DFT results

At the optB86b-vdW level, cubic Ag3Te (Pm-3m, cubic) shows a volume of 19.8 Å³/atom.
At the EAM (force field) level, orthorhombic WMoTa4 (Cmmm, orthorhombic) shows a volume of 17.1 Å³/atom.
At the PBEsol level, trigonal Ga2Ta4CN (P-3m1, trigonal) shows a volume of 13.8 Å³/atom.
At the r2SCAN+rVV10 level, 2H-barium nickel trioxide shows a volume of 13.0 Å³/atom. Experimentally, it has a volume of 13.20 Å³/atom (diffraction).